rhombohedral SnP2S6 (space group R3, no. 146) was studied in SCAN, where its volume equals 23.5 A^3/atom.
Within rVV10, P2Se5 (space group P21/c) is found to have a volume of 26.9 A^3/atom. In the lab, P2Se5 (P21/c) shows a volume of 26.97 Å³/atom (295 K, diffraction).
orthorhombic palladium disulfide was studied in PET-MAD (a learned potential that was trained on r2SCAN), at its own relaxed structure and not DFT's, where its volume equals 20.2 A^3/atom. Experimentally, it has a volume of 18.99 Å³/atom (diffraction).
Within r2SCAN+D3, orthorhombic lithium thioindate (LiInS2) (space group Pna21, no. 33) is found to have a volume of 22.4 A^3/atom. When it is measured, the volume is 22.43 Å³/atom (diffraction).
Within vdW-DF-cx, orthorhombic mercuric sulfate (HgSO4) (space group Pmn21, no. 31) is found to have a volume of 12.9 A^3/atom. When it is measured, the volume is 12.59 Å³/atom (diffraction).
Within r²SCAN, marokite (CaMn2O4) is found to have a volume of 10.8 A^3/atom. Experiment gives it a volume of 10.91 Å³/atom (300 K, diffraction).
monoclinic CuF2 (space group P21/c) was studied in MACE-MPA-0 (a learned potential that was trained on PBE), at its own relaxed structure and not DFT's, where its volume equals 12.3 A^3/atom. As measured, it has a volume of 11.57 Å³/atom (diffraction).
Within GGA-PBEsol, NaB15 (space group Imma) is found to have a volume of 7.8 A^3/atom. Measurements on it find a volume of 7.92 Å³/atom (diffraction).
Within r²SCAN, corundum-type titanium(III) oxide is found to have a volume of 10.3 A^3/atom. Experimentally, Ti2O3 (R-3c) has a volume of 10.44 Å³/atom (diffraction).
Within LAK, monoclinic lanthanum oxysulfate (La2O2(SO4)) (space group C2/c, no. 15) is found to have a volume of 14.0 A^3/atom.
Within HSEsol, chalcostibite CuSbS2 (space group Pnma) is found to have a volume of 20.1 A^3/atom. In experiments on it, the volume is 20.70 Å³/atom (diffraction).
In (space group I4/mmm) was studied in SCAN, where its volume equals 26.1 A^3/atom. Experiment gives In (I4/mmm) a volume of 26.02 Å³/atom (diffraction).